The (110) surface of NiCu (C2/m) (7.1 Å film) was studied in PBEsol, where its work function equals 4.52 eV.

SrB4S7 (Pmn21) was studied in r²SCAN+D3(BJ) (remark: doubtful: it includes the strain energy of another functional's geometry), where its energy of formation equals -0.93 eV per atom.

CrZnTe2 (R-3m) was studied in LDA (remark: not the ground state), where its net moment equals 0.81 μB per atom.

In experiments on the (110) surface of AlSb (F-43m), the electron affinity is 3.6 eV ((110) face, photoelectric threshold minus the band gap). Within r2SCAN, aluminum antimonide(1 1 0) (F-43m) (film thickness 6.6 Å) is found to have an electron affinity of 4.87 eV.

Within PET-OMAD-S (machine-learned potential), V2WTa3C6 (P-6) is found to have an elastic constant C44 of 128.8 GPa, a highest zone-centre vibration of the computed cell of 800.5 cm⁻¹, a Poisson's ratio (Hill average) of 0.301, a longitudinal speed of sound in a polycrystal of 6.165 km/s, a transverse speed of sound in a polycrystal of 3.286 km/s and an elastic Debye temperature of 493.5 K.

A substitutional Fe impurity at the Ru site (site 2 of 2) in PbRu3O8 (C2/m) (1/6 substitution) was studied in PBEsol, where its substitution energy equals -0.18 eV.

Within r2SCAN, Al3V3C4O4 (Pm) is found to have a density of states within about 0.4 eV of the Fermi level of 0.193 states/eV per atom, a spin polarisation near the Fermi level of 65.31 % and a largest spin moment on one atom of 1.118 μB.

Within r2SCAN, a neutral As vacancy in Al3PAsSb (P3m1) (24-atom cell) is found to have a mean outward shift of the defect site's first shell of neighbours of -0.149 Å and a largest shift of a host atom of 0.345 Å.

germanium nitride (I-43d) was studied in vdW-DF-cx, where its computed widest gap near the Fermi level equals 1.974 eV and its computed gap between filled and empty levels equals 1.974 eV.

Within PBEsol, chalcopyrite magnesium silicon nitride(1 1 0) (film thickness 11.4 Å) is found to have an electron affinity of 2.66 eV.

A substitutional Mo impurity at the Ti site in ZrGa2-type TiAl2 (1/12 substitution) was studied in PBEsol, where its density of states within about 0.4 eV of the Fermi level equals 0.500 states/eV per atom.

HfZrSi2O8 (Pm) was studied in r²SCAN+D3(BJ) (remark: doubtful), where its hole mass (harmonic mean over directions) equals 3.791 m_e.

fcc silver(1 1 0) (film thickness 5.7 Å) was studied in SCC-DFTB (tight binding), where its density of states at the Fermi level equals 0.261 states/eV per atom.

A substitutional W impurity at the Hf site in rock-salt hafnium nitride (25% W doping) was studied in PW91, where its density of states within about 0.4 eV of the Fermi level equals 0.382 states/eV per atom.

Ga2Al3P2As3(1 0 0) (Imm2) (film thickness 4.0 Å) was studied in PBE, where its surface energy equals 0.57 J/m².

Within vdW-DF-cx, the (110) surface of NiRu (P4/mmm) (7.2 Å film) (remark: doubtful: it includes the strain energy of another functional's geometry) is found to have a surface energy of 3.13 J/m².

Within PBE, Au substituting for Ru (site 5 of 6) in Ru2PtAg (P3m1) (5.56% Au) is found to have a density of states within about 0.4 eV of the Fermi level of 0.767 states/eV per atom.

Within r2SCAN, chromium disilicide(1 1 0) (I4/mmm) (film thickness 6.5 Å) (remark: doubtful) is found to have a density of states within about 0.2 eV of the Fermi level of 0.846 states/eV per atom.

NbW(0 1 0) (Cmmm) (film thickness 9.0 Å) was studied in PBE (remark: doubtful: it includes the strain energy of another functional's geometry), where its surface energy equals 2.60 J/m².

A two-dimensional crystal of boron arsenide (P3m1) (layer number N = 1) was studied in GLLB-SC (remark: doubtful), where its hole mass (harmonic mean over directions) equals 0.186 m_e.

Na2MnN2(11-20) (P-3m1) (film thickness 4.5 Å) was studied in PBEsol, where its work function equals 2.06 eV.

Within PBE, a substitutional Cd impurity at the Na site in B1 sodium fluoride (1/16 substitution) is found to have a substitution energy of 3.75 eV.

A two-dimensional crystal of Mo2TeS3 was studied in PBEsol, where its mean electron mass equals 0.62 electron masses.

A neutral vacancy on the Al sublattice (site 3 of 3) in GaAl3N4 (P3m1) (32-atom supercell) was studied in LDA, where its largest spin moment on one atom equals 0.257 μB.